Computed values

CaSnTeO6 (P312) (+2% uniaxial strain along [1-100]) was studied in DFT-HSE06, where its calculated direct gap E<sub>g</sub>,dir equals 4.799 eV, its hole conductivity effective mass (directional harmonic mean) equals 3.691 m_0, its strain energy per atom equals 2.943 meV atom⁻¹ and its uniaxial stress (tension positive) equals 3.763 GPa.

Sc<sub>4</sub>BiSe<sub>3</sub> (I4/mmm) was studied in r2SCAN+D3(BJ)+SOC, where its mean density of states in a window of roughly ±0.2 eV centred on E<sub>F</sub> equals 0.516 states/eV per atom.

Within HSE06+D3, C<sub>6</sub>F<sub>15</sub>P (R-3) is found to have a calculated direct gap E<sub>g</sub>,dir of 6.420 eV.

Within AK13, paraelectric BaAl<sub>2</sub>O<sub>4</sub> (uniaxially strained by +1.2% along [0001]) is found to have a calculated direct gap E<sub>g</sub>,dir of 6.843 eV. Experiment gives BaAl2O4 (P63) an optical gap of 6.5 eV (roughly, at 10 K, by ultraviolet excitation spectroscopy, on a powder).

Within DFT-PBEsol, Mn<sub>2</sub>Fe<sub>3</sub>Ga<sub>3</sub> (Pmmm) is found to have a volume of 12 Å³/atom.

C<sub>4</sub>H<sub>10</sub>N<sub>2</sub>O<sub>4</sub> (P2<sub>1</sub>2<sub>1</sub>2<sub>1</sub>) (external pressure of 8 GPa) was studied in HSE06+D3(BJ) (remark: without LO-TO splitting), where its ω<sub>max</sub>(Γ) equals 3654 1/cm.

CsCl-type CsBr (Pm-3m) (-0.8% biaxial strain in the (110) plane) was studied in TPSS, where its CBM effective mass equals 0.32 m_0.

Within rVV10, C<sub>2</sub>Cl<sub>4</sub>N<sub>3</sub>P (Cmcm) (+1% equibiaxial strain in (001), other strain components zero) is found to have a calculated direct gap E<sub>g</sub>,dir of 3.534 eV.

Ag<sub>8</sub>Bi<sub>2</sub>Sb (C2/m) was studied in MACE-MPA-0 (machine-learned potential) (remark: without LO-TO splitting), where its ω<sub>max</sub>(Γ) equals 146 1/cm.

Within DFT-r2SCAN, Fe2CoNi5 (Pmmm) is found to have a net magnetization of 1.4 Bohr magnetons per atom.

Within DFT-PBEsol, H<sub>8</sub>NC<sub>3</sub>Cl (P2<sub>1</sub>/c) is found to have a volume of 9 Å³/atom. Measurements on it find a volume of 9.43 Å³/atom (293 K, diffraction).

Within PBE+U, Li<sub>2</sub>MnSiO<sub>4</sub> (Pmn2<sub>1</sub>) is found to have a largest local spin magnetic moment μ<sub>spin</sub> of 4.590 Bohr magnetons.